Calculated properties

We ran DFT-r2SCAN on PbGeTe4 in I422 ((001)-plane biaxial strain: +0.5%) and found that its density of states within about 0.2 eV of the Fermi level is 0.121 states/eV per atom, its energy relative to the unstrained cell is 0.418 meV/atom and its mean in-plane stress, positive in tension is 0.440 GPa.
When ordered LiIn0.5Al0.5S2 in I-4 is calculated with EV93, the hole mass (harmonic mean over directions) is 0.977 m_e.
When Nb2Hf2N3 in Imm2 is calculated with DFT-HSE06, the density of states within about 0.2 eV of the Fermi level is 0.325 states/eV per atom.
We ran DFT-PBEsol on Cu4NiCa in P-6m2 and found that its volume is 14.1 Å³/atom.
When InTi4O2S in P-6m2 is calculated with SevenNet-l3i5 (machine-learned potential), the shear modulus (Hill average) is 49.29 GPa, the Young's modulus (Hill average) is 134.4 GPa, the elastic constant C11 is 202.2 GPa, the elastic constant C12 is 120.4 GPa, the elastic constant C13 is 146.4 GPa and the elastic constant C33 is 293.9 GPa.
We ran PBEsol+DMFT on ordered HfZr0.5Ti0.5N in Amm2 and found that its largest lasting moment of a d shell in the paramagnet is 0.078 μB, its largest instantaneous moment of a d shell is 1.492 μB and its mass enhancement of the quasiparticles is 1.051.
We ran DFT (LDA) on In5Ga2P5As2 in R3m (at 3 GPa) and found that its calculated band gap is 0.25 eV.
When MgSr2Sb2 in P-3m1 is calculated with DFT (LDA), the volume is 32.6 Å³/atom.
When BaSi2 (orthorhombic, Pnma) is measured, the highest zone-centre phonon is 486 cm⁻¹ (film, Raman microscopy). When BaSi2 in P6/mmm (+0.5% uniaxial strain along [11-20]) is calculated with DFT (LDA) (remark: without LO-TO splitting), the highest zone-center phonon is 439 cm-1.
We ran DFT-r2SCAN on ordered AgBiSe0.5Te1.5 in C2/m (remark: without LO-TO splitting) and found that its highest zone-center phonon is 138 cm-1.
When RhCdTlCl6 in P312 ((10-10)-plane biaxial strain: +0.5%) is calculated with SCAN+rVV10, the energy relative to the unstrained cell is -0.003 meV/atom and the mean in-plane stress, positive in tension is 0.112 GPa.
We ran DFT-PBEsol on La6GaFeO2 in Fm-3m (remark: not the ground state; doubtful: the cell and its end members may not have kept one structure) and found that its energy of mixing from La3GaO and La3FeO in the Pm-3m structure is 8.785 meV/atom.
We ran DFT-PBEsol on AuRb2Cl in R3m and found that its elastic constant C13 is 10.09 GPa, its elastic constant C33 is 27.98 GPa, its elastic constant C44 is 9.25 GPa, its Poisson's ratio (Hill average) is 0.314, its longitudinal speed of sound in a polycrystal is 2.173 km/s and its transverse speed of sound in a polycrystal is 1.131 km/s.
We ran DFT-HSE06 on ordered Mg1.5Zn0.5Ag in P4/mmm (remark: without LO-TO splitting) and found that its highest zone-center phonon is 233 cm-1.
When PbMgSeS in I4_1md is calculated with DFT-PBEsol, the lowest optical phonon at the zone centre (negative if imaginary) is -103.9 cm⁻¹.
When Sb4O4SeS in Pm is calculated with HSE06+D3(BJ) (remark: doubtful), the hole mass (harmonic mean over directions) is 6.713 m_e.
We ran DFT-HSE06 on Cu3Au-type Pt3Ti (uniaxial [111] strain of +2%, laterally clamped) and found that its lowest optical phonon at the zone centre (negative if imaginary) is 87.59 cm⁻¹.
We ran DFT-PBEsol on GaCuY2 in P4/mmm and found that its volume is 21.1 Å³/atom.
When SnCaBa2Te4 in P2/m (in the unit cell of Sr2CaSnTe4) is calculated with AM05, the calculated smallest direct gap is 1.488 eV.
We ran DFT-HSE06 on ordered TiS1.5Se0.5 in Pm (remark: doubtful) and found that its calculated band gap is 0.26 eV.
We ran DFT-HSE06 on Bi2Ga2CaO7 in R32 and found that its calculated smallest direct gap is 4.541 eV.
When pyrochlore Ta2Cd2O7 is calculated with DFT-PBEsol (remark: doubtful: two programs disagree under PBEsol), the static dielectric constant is 164.1.
We ran DD-PBE0 on ordered In0.5Ga0.25Al0.25P in Pm and found that its calculated smallest direct gap is 1.638 eV.
When Sn2CSi5 in Cmm2 is calculated with DFT (LDA), the volume is 19.6 Å³/atom.
We ran DFT-PBEsol on SnOsTaLi in F-43m and found that its lowest optical phonon at the zone centre (negative if imaginary) is 153.0 cm⁻¹, its mean electronic relative permittivity is 21.55, its mean lattice thermal conductivity at 300 K is 19.77 W/(m K), its mean lattice thermal conductivity at 300 K with a single isotope of each element is 20.57 W/(m K), its long-wavelength refractive index (mean over directions) is 4.642 and its birefringence (extraordinary less ordinary index) is 0.000.
When AgInSeTe in I212121 is calculated with MS-PBEl, the volume is 31.3 Å³/atom.
We ran r2SCAN+D3(BJ)-ATM on PtAu2 in Immm and found that its density of states within about 0.2 eV of the Fermi level is 0.368 states/eV per atom, its mean Fermi velocity is 8.495 10⁵ m/s, its Drude plasma energy (mean over directions) is 6.892 eV and its resistivity times mean free path, ρλ (mean over directions) is 9.903 10⁻¹⁶ Ω m².
When TaAg3S3Se in R3m is calculated with PET-OMat-S (machine-learned potential) (remark: without LO-TO splitting), the highest zone-center phonon is 384 cm-1.
When Ba2ZnF6 in P-3m1 (-0.75% uniaxial strain along [0001]) is calculated with DFT-r2SCAN, the lowest optical phonon at the zone centre (negative if imaginary) is -36.31 cm⁻¹, the mean electronic relative permittivity is 2.577, the long-wavelength refractive index (mean over directions) is 1.605 and the birefringence (extraordinary less ordinary index) is -0.001.
When CuIrW in P4/nmm is calculated with DFT-PBEsol, the volume is 13.8 Å³/atom.
We ran r2SCAN+D4 on ordered Mg0.5Cd0.5B2 in Pmmm (remark: doubtful: it includes the strain energy of another functional's geometry) and found that its energy of mixing from MgB2 and CdB2 in the P6/mmm structure is 17.29 meV/atom.
We ran r2SCAN+SOC on Al4Ga2AuLa in P4/mmm and found that its formation energy is -0.56 eV/atom.